Computed values

Crystal, Space group, Theory, Result, experimental value
EuIrGe3, #107, HSE06+D3, cell length a 4.363 angstrom; unit-cell edge length c 9.919 angstrom, "a = 4.43, c = 10.041 Å (tetragonal BaNiSn3-type, powder XRD)"
Mn3B4, #71, DFT-r2SCAN, total magnetic moment per atom 1.0 Bohr magnetons per atom, -
AgIO3, Pca21, DFT-PBE, atomic volume 17 A^3/atom, volume 15.94 Å³/atom (diffraction)
SbF3, #40, DFT-r2SCAN, atomic volume 16 A^3/atom, volume 16.76 Å³/atom (diffraction)
Ba2TiO4, P21/c, optB86b-vdW, ΔH_f -3.2 eV/atom, "formation enthalpy -2243 kJ/mol, or -3.321 eV per atom"
Pd3Pb, #221, LAK, cell length a 4.201 angstrom, a = 4.02 Å (synthetic)
Nb2AlC MAX phase, #194, r2SCAN+D4, polycrystalline shear modulus G 122 GPa; polycrystalline Young's modulus E 300 GPa; Poisson coefficient ν in the isotropic approximation 0.234; C11 332 GPa; C12 108 GPa; C13 125 GPa, "shear modulus 117 GPa, Young's modulus 286 GPa (polycrystal, ultrasonic speeds of sound), Poisson's ratio 0.21"
KZn4(BO3)3, P2/c, DFT-r2SCAN, atomic volume 13 A^3/atom, volume 12.70 Å³/atom (diffraction)